Simulation summary

Crystal & Space group & Functional & Remark & Result & measured \\
\hline
Ba₂PbHfO₆ & Fm3̄m, cubic & hybrid DFT (HSE06) & - & computed min. direct gap 3.88 eV & - \\
CuNbTe₂ & P6₃mc, hexagonal & hybrid DFT (HSE06) & - & computed min. direct gap 1.03 eV & - \\
ZnAc₂O₄ & Cmce, orthorhombic & hybrid DFT (HSE06) & - & computed min. direct gap 2.75 eV & - \\
Na₃RhF₆ & P2₁/c, monoclinic & hybrid DFT (HSE06) & - & computed min. direct gap 4.70 eV & - \\
TlGaF₆ & R3̄, rhombohedral & hybrid DFT (HSE06) & - & computed min. direct gap 4.85 eV & - \\
SrLuCuSe₃ & Cmcm, orthorhombic & hybrid DFT (HSE06) & - & computed min. direct gap 2.17 eV & - \\
layered perovskite LiYTiO₄ & P4̄2₁m, tetragonal & hybrid DFT (HSE06) & - & computed min. direct gap 4.13 eV & - \\
K₂WO₄ & C2/m, monoclinic & hybrid DFT (HSE06) & - & computed min. direct gap 6.40 eV & - \\
SmTiO₃Cl & C2/m, monoclinic & hybrid DFT (HSE06) & 4f levels left out & computed min. direct gap 5.01 eV & - \\
RbLuSe₂ & R3̄m, rhombohedral & hybrid DFT (HSE06) & - & computed min. direct gap 3.60 eV & - \\
AuPS₄ & I4̄, tetragonal & hybrid DFT (HSE06) & - & computed min. direct gap 1.60 eV & - \\
Be₄GaAsTe₄ & Pmn2₁, orthorhombic & hybrid DFT (HSE06) & - & computed min. direct gap 2.43 eV & - \\
Tl₃SbTeS₂ & P2₁2₁2₁, orthorhombic & HSE06+D3 & - & computed min. direct gap 1.51 eV; mass per unit volume 7.68 g/cm³; E_hull (compound itself excluded from the hull) 34 meV per atom & - \\
α-LiFeO2-type LiInO₂ & - & hybrid DFT (HSE06) & - & computed min. direct gap 4.17 eV & - \\
La2O2(SO4) & C2/c & hybrid DFT (HSE06) & - & computed min. direct gap 6.98 eV & band gap 5.3 eV (monoclinic) \\
NbIO₆ & P312, trigonal & hybrid DFT (HSE06) & - & computed min. direct gap 3.17 eV & - \\
LuO(OH) & P2₁/m, monoclinic & hybrid DFT (HSE06) & - & computed min. direct gap 5.61 eV & - \\
AlMoReO₈ & P3m1, trigonal & DFT (r2SCAN) & - & computed min. direct gap 3.55 eV & - \\
LaAu₃O₆ & R3̄m, rhombohedral & hybrid DFT (HSE06) & - & computed min. direct gap 3.16 eV & - \\
rutile TiO₂ & - & hybrid DFT (HSE06) & - & computed min. direct gap 3.39 eV & smallest direct gap 3.2 eV (rutile) \\
Li₄Ti₅O₁₂ & C2/c, monoclinic & DFT (r2SCAN) & - & computed min. direct gap 3.26 eV & Li4Ti5O12 (alloy, Fd-3m): band gap 3.14 eV (film, 295 K, spectroscopic ellipsometry) \\
wurtzite AlP & P6₃mc, hexagonal & hybrid DFT (HSE06) & - & computed min. direct gap 3.22 eV & AlP (F-43m): smallest direct gap 3.62 eV \\
LiPbIO6 & P312 & hybrid DFT (HSE06) & - & computed min. direct gap 3.29 eV & - \\
RbSbF₆ & R3̄, rhombohedral & hybrid DFT (HSE06) & - & computed min. direct gap 7.84 eV & - \\